Calculated properties

[LDA] MgZn5O6 (space group Cm, #8), -1.2% axial strain in the [100] direction: calculated smallest valence-to-conduction band gap at the same k-point = 1.020 eV
[PBE0@PBE] CdS, free-standing 2D crystal: E_vac − E_VBM = 6.1 eV
[PBE] Cs2CdHgCl6 (space group Fm-3m) (remark: without LO-TO splitting): highest optical phonon frequency at Γ = 256 1/cm
[PBE] Y2O3 (space group R-3c), -0.8% biaxial strain in the (11-20) plane: energy difference ΔE with respect to the unstrained lattice = 1.409 meV/atom, mean biaxial stress (tension positive) = -1.750 GPa
[GFN1-xTB (tight binding)] ordered Si0.5Ge0.25Sn0.25 (space group Pm, #6) (remark: without LO-TO splitting): highest optical phonon frequency at Γ = 490 1/cm
[GW (G0W0 from LDA)] PbTe (space group P63/mmc): calculated energy gap = 1.3 eV; vs experiment: PbTe (cubic): band gap 0.32 eV (300 K, direct)
[SevenNet-0 (machine-learned potential)] Ge4N4OS (space group Cm, #8), +2% axial strain in the [010] direction: atomic volume = 15 Å3/atom
[PBEsol] ordered Zr0.25Ti0.75Si2 (space group C222, #21): calculated energy gap = 0.0 eV
[rev-vdW-DF2] AlB3N4 (space group Imm2) (remark: doubtful: it includes the strain energy of another functional's geometry): E_form = -0.9 eV per atom
[r2SCAN] GeSb2Te4, free-standing 2D crystal (remark: doubtful): E_vac − E_VBM = 4.7 eV
[r2SCAN] Cu4WO4 (space group I4/mmm, #139): calculated energy gap = 0.4 eV
[GLLB-SC] Ca2PF (space group R-3m, #166): calculated smallest valence-to-conduction band gap at the same k-point = 3.096 eV
[rigid-ion Morse (force field)] BaSc2TiO6 (space group R32) (remark: without LO-TO splitting): highest optical phonon frequency at Γ = 862 1/cm
[LDA] Fe2PtPd (space group Pmm2, #25) (remark: doubtful: it includes the strain energy of another functional's geometry): E_form = -0.1 eV per atom
[PBEsol] HfVO4 (space group I-4m2, #119): density = 6.560 g cm⁻³, average nearest-neighbor distance = 1.955 Å, a-axis lattice constant = 3.860 Å, c = 9.968 Å, shortest V nearest-neighbor distance = 1.935 Å
[SevenNet-l3i5+D3(BJ) (machine-learned potential)] CuP2 (space group P2_1/c, #14), biaxial ε_∥ = -0.5%, (010) plane: energy difference ΔE with respect to the unstrained lattice = 0.279 meV/atom, mean biaxial stress (tension positive) = -0.611 GPa
[MACE-MPA-0 (machine-learned potential)] NbSi7C8 (space group P3m1): E_form = -0.2 eV per atom
[PW91] MgZnO2 (space group P-6m2), -0.8% uniaxial strain along [0001]: calculated energy gap = 1.3 eV; vs experiment: Mg0.5Zn0.5O (alloy): band gap 4.5 eV (film)
[rev-vdW-DF2] VGe2As (space group R3m, #160): E_form = 0.1 eV per atom
[r2SCAN] Co3AsO4F3 (space group R3, #146): magnetic moment = 0.0 Bohr magnetons per atom
[AM05] InP (space group P6_3/mmc, #194): density of states N(E) averaged over approximately E_F ± 0.2 eV = 0.374 states/eV per atom, avg. Fermi velocity v_F = 6.615 10⁵ m/s
[LDA] CuNiSe2 (space group P3m1, #156), biaxial ε_∥ = -1%, (0001) plane: density of states N(E) averaged over approximately E_F ± 0.4 eV = 0.549 states/eV per atom
[LDA] BN (space group P-6m2, #187): atomic volume = 6 Å3/atom; vs experiment: BN (F-43m): volume 5.91 Å³/atom (diffraction)
[LDA] MnNi3 (space group Pm-3m), +1.6% biaxial strain in the (110) plane, other dimensions held: average nearest-neighbor distance = 2.444 Å, minimum first-shell distance around Ni = 2.444 Å, maximum first-shell bond length around nickel = 2.483 Å